Calculated properties

Compound  Symmetry  Case  experimental value  Functional  Remark  Result
TiCoSi  #62  (010) face, 3.7 Å thick layer  -  DFT (PBEsol)  -  surface energy per unit area 2.57 J/m^2
Mg2SiGeN4  #7  -  -  DFT (LDA)  -  conduction-band effective mass 0.32 m₀
Cu3Au-type Pt3Zn  -  (111) face, 4.5 Å thick layer  -  DFT (PBEsol)  -  WF 5.41 eV
InAl2N3  #156  (11-20) face, 9.8 Å thick layer  -  PBE+D3  doubtful: it includes the strain energy of another functional's geometry  surface energy per unit area 1.85 J/m^2
rammelsbergite (NiAs2)  Pnnm  (100) surface, 4.7 Å film  -  DFT (PBEsol)  -  average distance from each atom to its closest neighbor 2.243 Å; film thickness t from the outermost nuclear positions 4.112 Å; separation of the closest pair of atoms 2.229 Å
LuReNiAl  #216  (110) face, 4.4 Å thick layer  -  DFT (PBE)  -  surface energy per unit area 1.09 J/m^2
pyrochroite H2MnO2  #164  two-dimensional (2D) nanosheet, N = 3 layers  -  LDA+U  not the ground state  net spin moment 1.00 μB per atom
In2AlAs3  #44  (010) face, 6.3 Å thick layer  -  HSE06@PBE  -  ionisation energy 5.33 eV
ZrTiSe2Te2  #6  two-dimensional (2D) nanosheet, 1-layer  -  PBE+D3(BJ)  -  cleavage energy Ecl 0.53 J/m^2
W2MoSi6  C222  -  -  DFT (PBEsol)  -  volume 13.3 Å3/atom
Cs2NiO2  #139  (110) face, 9.2 Å thick layer  -  DFT (PBEsol)  -  EA 2.77 eV
Ge4OS3  #6  In_{Ge} defect (site 2 of 4), 6.25% In substitution  -  rev-vdW-DF2  -  calculated largest energy gap near the Fermi level 0.917 eV; calculated E_LUMO − E_HOMO 0.000 eV
graphite (C)  #194  -  volume 8.82 Å³/atom (diffraction)  rVV10  -  volume 8.9 Å3/atom
zinc-blende ZnSe  F-43m  (110) surface, 10.0 Å film  ionisation energy 6.82 eV ((110) face)  PBEsol+D3(BJ)  -  ionisation energy 5.82 eV
Ga2Al3P2As3  #8  -  -  DFT (PBEsol)  -  frequency of the lowest Γ-point optical mode (negative values denote imaginary frequencies) 82.76 cm⁻¹
MnFe2CoNi2  #10  (001) face, 12.2 Å thick layer  -  DFT (PBE)  -  average distance from each atom to its closest neighbor 2.430 Å; film thickness t from the outermost nuclear positions 10.14 Å; separation of the closest pair of atoms 2.406 Å
AlH3  #167  (11-20) face, 11.2 Å thick layer  -  revPBE+D3(BJ)  -  ionisation energy 6.68 eV
B2 CoAl  Pm-3m  (110) surface, 12.0 Å film  -  DFT (PBEsol)  -  average distance from each atom to its closest neighbor 2.414 Å; film thickness t from the outermost nuclear positions 10.20 Å; separation of the closest pair of atoms 2.370 Å
SiO2  #119  Ag_{Si} defect (site 1 of 2), 20% Ag substitution  -  DFT (PBEsol)  -  unit-cell parameter a 7.212 Å; unit-cell parameter c 13.96 Å; average of the 4 shortest interatomic distances from the doping site 1.990 Å; relative change in volume per atom 14.40 %
TlBiSeTe  #160  -  -  DFT (LDA)  without LO-TO splitting  ω_max(Γ) 126 cm⁻¹
RuCuAl4  #166  Ge_{Al} defect (4-fold site), 1-in-16 replacement  -  DFT (PBEsol)  -  unit-cell parameter a 4.077 Å; unit-cell parameter c 20.24 Å; average of the 4 shortest interatomic distances from the doping site 2.480 Å; relative change in volume per atom -0.334 %
Ba2CaWO6  I4/m  neutral Li interstitial, 30-atom cell, from the pure elements  -  DFT (PBEsol)  doubtful: it includes the strain energy of another functional's geometry  ΔEf 1.40 eV
WSSe  Pm  neutral Se vacancy (site 4 of 4), 24-atom cell  WSSe (P3m1): optical gap 1.9 eV (film, 1 layer, 0 K, photoluminescence)  GFN1-xTB (tight binding)  doubtful: it relaxed to a cell whose proportions differ from the given one's by over 8%  calculated largest energy gap near the Fermi level 0.274 eV; calculated E_LUMO − E_HOMO 0.274 eV
HfN  #194  -  -  DFT (PBEsol)  -  density of states at the Fermi level 0.272 states/eV per atom; average vF 4.926 10⁵ m/s